Simulation summary

compound & space group & system & theory & remark & result & observed \\
\hline
SrCu2SiS4 & I-42m & (001) plane strained biaxially by +3.6% & SOGGA & - & computed minimum direct band gap 1.095 eV & unstrained SrCu2SiS4 (P31): smallest direct gap = 3.4 eV (powder, diffuse reflectance) \\
Hg2Be3S2Te3 & Imm2 & - & DFT (r2SCAN) & - & computed minimum direct band gap 0.425 eV & - \\
MgZn3S2Se2 & R3m & - & hybrid DFT (HSE06) & - & computed minimum direct band gap 2.651 eV & - \\
K2LiScI2Br4 & I4/m & (110) plane strained biaxially by -0.75% & DFT (LDA) & - & computed minimum direct band gap 2.705 eV & - \\
Ba2LaTaO6 & R-3 & (10-10) plane strained biaxially by -1.2% & B1WC & - & computed minimum direct band gap 5.098 eV & - \\
MoSTe & R3m & (0001) plane strained biaxially by +1% & r²SCAN+D3(BJ) & - & computed minimum direct band gap 1.414 eV & - \\
RbKTl2Cu4Te4 & C2/m & - & hybrid DFT (HSE06) & - & computed minimum direct band gap 1.216 eV & - \\
rhombohedral Ba2BiSbO6 & - & biaxially strained by +2% in the (0001) plane, cell otherwise fixed & hybrid DFT (HSE06) & - & computed minimum direct band gap 3.814 eV & - \\
KNbO3 & R-3 & - & hybrid DFT (HSE06) & - & computed minimum direct band gap 5.558 eV & - \\
BaSrCdAs2 & Cmc2_1 & keeping the BaSrMgAs2 lattice & DD-PBE0 & - & computed minimum direct band gap 1.108 eV & - \\
Mg2Cd3Se5 & I-4m2 & - & DD-r²SCANH & - & computed minimum direct band gap 2.800 eV & - \\
LiMgSb & P6_3mc & - & hybrid DFT (HSE06) & - & computed minimum direct band gap 2.008 eV & - \\
Sb3GaP4 & P3m1 & - & hybrid DFT (HSE06) & - & computed minimum direct band gap 1.214 eV; hole conductivity effective mass (directional harmonic mean) 0.303 m_e & - \\
GaNbO4 & I-4 & - & mBEEF & - & computed minimum direct band gap 5.385 eV & - \\
Si2CGe & I-42d & biaxially strained by -2.25% in the (001) plane, cell otherwise fixed & GLLB-SC & - & computed minimum direct band gap 1.181 eV & - \\
ScIn3AlN5 & R3m & - & DD-RSH-CAM & - & computed minimum direct band gap 1.651 eV & - \\
SrB2PtO6 & R-3 & (11-20) plane strained biaxially by +1% & hybrid DFT (HSE06) & - & computed minimum direct band gap 4.173 eV & - \\
AgMn2InTe4 & I-42m & - & HISS & - & computed minimum direct band gap 2.427 eV; largest local spin magnetic moment μ_spin 4.666 μ_B & - \\
AlB4N5 & I-4m2 & - & r²SCANh & - & computed minimum direct band gap 5.038 eV & - \\
Si3Ge2Sn & I-4m2 & - & hybrid DFT (HSE06) & - & computed minimum direct band gap 0.787 eV & - \\
PbF2 & Fm-3m & - & RS-DDH & - & computed minimum direct band gap 6.963 eV & band gap = 5.0 eV (cubic) \\
In3Ga2AlP6 & P-4m2 & - & hybrid DFT (HSE06) & - & computed minimum direct band gap 2.052 eV & - \\
RuGa2 & Fddd & P = 6 GPa & WC & - & computed minimum direct band gap 0.985 eV & - \\
CsSrH2F & P4/mmm & P = 1.5 GPa & DD-r²SCANH+SOC & - & computed minimum direct band gap 5.316 eV & - \\
Na2TlNbO4 & I-42m & -1% biaxial strain in the (001) plane & PBEsol0 & - & computed minimum direct band gap 5.365 eV & - \\
half-Heusler ScAuSn & F-43m & at 8 GPa & MGGAC & doubtful: the gap is so narrow that the bands may be crossed or inverted & computed minimum direct band gap 1.565 eV & - \\
Cs2AgScCl6 & Fm-3m & - & DFT (LDA) & - & computed minimum direct band gap 3.166 eV & - \\
Be3ZnSe3Te & Pm & - & GW (G₀W₀@HSE06) & - & computed minimum direct band gap 3.375 eV & - \\
Cs2HgGeSe4 & I-4 & - & hybrid DFT (HSE06) & - & computed minimum direct band gap 1.924 eV & - \\
Cs3AuC4N4 & R3c & - & optB86b-vdW & - & computed minimum direct band gap 4.027 eV & - \\
SiN2 & Pa-3 & -2% uniaxial strain along [111] & M05 & - & computed minimum direct band gap 7.920 eV & - \\
Au2CdI4 & I-42m & keeping the Ag2CdI4 lattice & B3LYP+SOC & - & computed minimum direct band gap 1.824 eV & - \\